DFT results

r-boron nitride [#160], sheet, 2 layers / LDA (remark: doubtful) / conduction band minimum below the vacuum level 1.66 eV [measured: BN (cubic, F-43m): electron affinity -0.3 eV]
hexagonal TaC (tantalum(IV) carbide) [#194], (11$\bar{2}$0) facet, 3.7 Å film / PBEsol / electronic density of states near the Fermi level (within about 0.2 eV) 0.602 states/eV per atom
anti-NiAs-type niobium(III) nitride (10$\bar{1}$0) surface, 7.7 Å film / PBE / electronic density of states near the Fermi level (within about 0.2 eV) 0.465 states/eV per atom
CaSrC₂O₆ [Pmc2₁, orthorhombic] / PBEsol / electron effective mass m* 1.04 m₀
monoclinic Sb$_2$AsS$_2$ (110) surface [#12], 3.7 Å film / r2SCAN / conduction band minimum below the vacuum level 4.89 eV
baddeleyite-type hafnium dioxide, neutral O-site vacancy (3-fold site), 24-atom cell, Hf-rich / AM05 (remark: doubtful: it includes the strain energy of another functional's geometry) / formation enthalpy 1.30 eV
CsErSe₃S [Aem2, No. 39] / MACE-MPA-0 (machine-learned potential) (remark: not the ground state) / formation energy per atom -1.17 eV atom⁻¹
monoclinic InAlSc$_2$N$_4$ [#8] / revTPSS / electron effective mass m* 0.50 m₀
BAs, sheet / PBEsol / a-axis lattice constant 3.362 Å / out-of-plane distance between the outermost atoms 0.000 Å
InGaAl2O6 [P-3m1], Sn substituting for Al, 1 in 8 / PBEsol / ΔE$_{sub}$ 5.85 eV
GeBiSbSe$_4$, neutral Bi-on-Sb antisite in a sheet, 28-atom cell / rev-vdW-DF2 / computed energy gap between occupied and unoccupied states 0.000 eV
pyrite-type osmium diselenide, neutral Os-site vacancy, 24-atom cell / rev-vdW-DF2 (remark: doubtful) / electronic density of states near the Fermi level (within about 0.4 eV) 0.358 states/eV per atom
trigonal ZnCdTe$_2$ (11$\bar{2}$0) surface [#156], 8.8 Å film / PBEsol / conduction band minimum below the vacuum level 3.58 eV
rhombohedral AlGa$_3$Sb$_4$ [#160], Sn dopant on a Ga site (site 1 of 3), 1 in 12 / r2SCAN / a-axis lattice constant 4.388 Å / unit-cell edge length c 42.75 Å / ⟨d$_{NN}$⟩ (dopant site, 4-fold coordination) 2.836 Å / change in average atomic volume 2.329 %
Y2ZnSe4 [Fd-3m], Zr substituting for Y, 25% Zr / PBEsol0 (remark: doubtful: the moment doesn't fit the electron count, so bands are partly filled on this k-mesh) / computed largest energy gap near the Fermi level 0.507 eV / computed energy gap between occupied and unoccupied states 0.000 eV / total magnetic moment per cell 0.750 μ_B / maximum spin magnetic moment on a single atom 0.342 μ_B
monoclinic Bi$_4$Se$_3$S$_3$ [#10] / PBE+D3(BJ) / electron effective mass m* 0.15 m₀
monoclinic Zr$_2$HfSi$_3$O$_{12}$ [#3] / PBEsol / density 3.759 g/cm³ / average nearest-neighbor distance 1.715 Å / a-axis lattice constant 5.867 Å / cell parameter along the b axis 5.596 Å / unit-cell edge length c 8.723 Å / lattice parameter β (conventional cell) 100.7 °
trigonal SnSi$_5$ (11$\bar{2}$0) surface [#156], 8.0 Å film, hydrogen-capped / HSE06@PBE / conduction band minimum below the vacuum level 3.25 eV
orthorhombic Ta$_2$O$_5$ (tantalum(V) oxide) [#59] / r2SCAN / computed direct band gap 3.513 eV [measured: Ta2O5 (Amm2): band gap 4.0 eV (powder, diffuse reflectance)]
wurtzite GaN [P63mc] / r2SCAN+D3(BJ) / cell volume per atom 11.3 Å^3/atom [measured: volume 11.52 Å³/atom (diffraction)]
fcc cobalt metal (110) surface, 7.5 Å film / LDA / magnetization M 1.64 μ_B/atom
cubic Li$_3$As (trilithium arsenide) [#225], (110) facet, 10.8 Å film / vdW-DF / conduction band minimum below the vacuum level 2.80 eV
Sc3AlN4 [R-3m], (11-20) surface, 7.8 Å film / PW91 / conduction band minimum below the vacuum level 2.91 eV
orthorhombic TiHfGe$_2$Si$_2$ [#22] / PET-OMat-S (machine-learned potential) / frequency of the lowest Γ-point optical mode (negative values denote imaginary frequencies) 115.7 1/cm
tetragonal In$_2$Ag$_9$Au [#123] / PW91 / compression modulus 97 GPa
monoclinic SnGeSi$_2$O$_8$ [#5] / SevenNet-0 (machine-learned potential) / formation energy per atom -2.16 eV atom⁻¹
monoclinic WZrN$_2$O$_2$ [#12] / PBEsol / mean bond length at the Zr site for 6-fold coordination 2.169 Å
trigonal SnSSe [#156] / PBEsol0 / computed largest energy gap near the Fermi level 1.957 eV / computed energy gap between occupied and unoccupied states 1.957 eV [measured: SnSSe (alloy, P-3m1): band gap 1.59 eV (nanostructure, diffuse reflectance)]
monoclinic Al$_2$Ga$_3$As$_5$ [#8], Hg dopant on a Ga site (site 2 of 2), 1 in 9 / WC (remark: doubtful: it includes the strain energy of another functional's geometry) / ΔE$_{sub}$ 1.31 eV
trigonal ZnCdMgO$_3$ (11$\bar{2}$0) surface [#156], 9.4 Å film / PBE / γ$_{surf}$ 1.24 J/m^2
KRbSr2Cl6 [Cmmm] / PET-MAD-S 1.6 (machine-learned potential) / compression modulus 23 GPa
Sc2Ge2Se2S3 [P3m1] / rev-vdW-DF2 / computed bandgap energy 0.89 eV